Formula, Space group, System, expt., Method, Remark, Result
In2NAs, Pmn21, "at a (001) biaxial strain of +2.4%, indices referred to the ordered structure's axes", -, DFT (PBE), -, length of lattice vector a 3.961 Å; unit-cell edge length b 7.225 Å; lattice constant c 6.243 Å
ordered W0.5Mo0.5Te2, P-6m2, -, -, r2SCAN meta-GGA, -, calculated largest eigenvalue gap in the neighborhood of the Fermi level 0.865 eV; calculated HOMO-LUMO gap 0.865 eV
Janus SnSSe, P3m1, "sheet, 4 layers", -, PBE0@PBE, doubtful, CBM depth below vacuum 5.5 eV
VS2, P63/mmc, "2D form, number of layers: 4", -, DFT (PBEsol), -, magnetization M 0.2 μ_B/atom
Ta2NbC3(010) surface, Immm, 6.7 Å thick layer, -, r2SCAN meta-GGA, -, work function 3.5 eV
Ni3Fe, -, "(111) slab, thickness ≈ 8 Å", -, revPBE, -, calculated energy gap 0.0 eV
ThGe2, Cmmm, "Ba substituting for Th, 25% Ba", -, rev-vdW-DF2, -, "near-Fermi-level density of states (DOS, window half-width ≈ 0.4 eV) 0.487 states/eV per atom"
α-cristobalite SiO2, P43212, -, "SiO2 (P42/mnm): optical gap 8.75 eV (single crystal, 290 K, optical absorption threshold)", HSE06@PBE, -, calculated minimum vertical band gap 7.263 eV
β-GaS, P63/mmc, -, "smallest direct gap 2.79 eV (powder, diffuse reflectance)", GLLB-SC, -, calculated minimum vertical band gap 2.747 eV
NiCu6, C2/m, -, -, r2SCAN meta-GGA, -, calculated energy gap 0.0 eV
fluorite-type LuH2(110) surface, -, 7.0 Å thick layer, -, r2SCAN meta-GGA, -, work function 1.7 eV
orthorhombic Mo2C(001) surface, -, 7.8 Å thick layer, -, PET-OMat-S (machine-learned potential), -, surface formation energy 2.9 J m-2
Hf4Al2CN, P-3m1, -, -, vdW-DF-C09, -, "near-Fermi-level density of states (DOS, window half-width ≈ 0.2 eV) 0.348 states/eV per atom"
LaCuSbO, P4/nmm, -, -, SevenNet-0 (machine-learned potential), -, cell volume per atom 21 Å^3/atom
Li2NbBiO6, R-3, "(11-20) surface, 10.4 Å film", -, DFT (PBEsol), -, surface formation energy 1.0 J m-2
Ti5MoN6, C2/m, "(100) surface, 8.9 Å film", -, PET-OMat-S (machine-learned potential), -, surface formation energy 2.4 J m-2
Ta3Nb2WC6, P-62m, -, -, DFT (PBEsol), -, "near-Fermi-level density of states (DOS, window half-width ≈ 0.4 eV) 0.692 states/eV per atom; mixing energy relative to TaNbC2 and TaWC2 in the P-6m2 structure 13.09 meV per atom"
NiIn2, I4/mcm, "(101) surface, 10.5 Å film", -, DFT (PBEsol), -, work function 4.1 eV
Sc3Ga5BAl3N12, P31m, -, -, DFT-LDA, -, formation energy per atom -1.2 eV atom⁻¹
Sn2GeSe6, P-31m, "2D form, layer number N = 1", -, PBE+D3(BJ), -, calculated minimum vertical band gap 0.840 eV
ordered Mg0.5Zn0.5SiO3, R3, "neutral V_Mg, 40-atom supercell, referenced to the pure elements", -, MACE-MPA-0+D3(BJ) (machine-learned potential), -, formation energy E_f 7.2 eV
orthorhombic TlF, Pbcm, "2D form, number of layers: 3", -, rev-vdW-DF2, -, cleaving energy 0.2 J m-2
TaAl, P4/mmm, "neutral Al_Ta, 32-site supercell, μ_Ta at the Ta-rich limit", -, DFT (PBEsol), -, formation energy E_f 0.6 eV
chalcopyrite MgSnAs2(110) surface, -, 4.3 Å thick layer, -, r2SCAN meta-GGA, -, CBM depth below vacuum 4.1 eV
Ni6Cu2AgIn3, P-6m2, -, -, PET-OMat-S (machine-learned potential), -, formation energy per atom 0.1 eV atom⁻¹
ordered Sn0.5Ge0.5Bi2Te4, C2/m, "2D form, number of layers: 2", -, vdW-DF-C09, -, VBM depth below vacuum 5.1 eV
ordered Ba0.5Ca0.5TiO3, Pmm2, "Pb_Ca, substitution level 1/4", -, DFT (PBE), -, substitutional energy 4.0 eV
LaPt3Si, Pm, "neutral Si vacancy, 30-atom cell", -, DFT (PBEsol), -, "near-Fermi-level density of states (DOS, window half-width ≈ 0.4 eV) 0.401 states/eV per atom"
Sr3Zn6AsP2Sb3, P31m, -, -, DFT (PBEsol), -, formation energy per atom -0.5 eV atom⁻¹
AuCuSn2(10-10) surface, P-3m1, 14.9 Å thick layer, -, DFT (PBE), -, "near-Fermi-level density of states (DOS, window half-width ≈ 0.2 eV) 0.417 states/eV per atom"
ordered PtS0.5Se1.5, P2/m, "2D form, number of layers: 2", -, r2SCAN+rVV10, -, work function 4.8 eV
B11 TiAu, P4/nmm, -, -, r2SCAN meta-GGA, -, "near-Fermi-level density of states (DOS, window half-width ≈ 0.4 eV) 0.545 states/eV per atom"